DFT results

chalcopyrite cadmium germanium diphosphide [No. 122], +2.4% biaxial strain in the (110) plane by HLE17 -> calculated smallest direct gap 0.925 eV; vs expt.: unstrained CdGeP2 (I-42d): band gap 1.8 eV (0 K)
NaNi2Ga [P63/mmc] by DFT-HSE06 -> formation energy 0.0 eV/atom
AlN [F-43m], at 3 GPa by DFT-r2SCAN -> volume 10 Å³/atom; vs expt.: AlN (P63mc) at ambient pressure: volume 10.43 Å³/atom (diffraction)
NbRh2Co [No. 40] by DFT-PBEsol -> volume 13 Å³/atom
Ga2AlB3N6 [No. 189] by M06 -> calculated band gap 4.2 eV
Ti4Pt2In5 [No. 10], on the lattice of Hf4Pt2In5 by MS0 -> density of states within about 0.4 eV of the Fermi level 0.744 states/eV per atom
Pd4Ag5 [No. 12] by DFT-PBEsol -> density of states within about 0.2 eV of the Fermi level 0.364 states/eV per atom
GaIn3N3As [No. 156] by DFT-PBEsol -> formation energy 0.0 eV/atom